According to AM05, C14 NbMn₂ has a V/N of 12.7 Å³ per atom.

At the LAK level, trogtalite (CoSe₂) shows a V/N of 20.5 Å³ per atom. When it is measured, the volume is 16.76 Å³/atom (diffraction).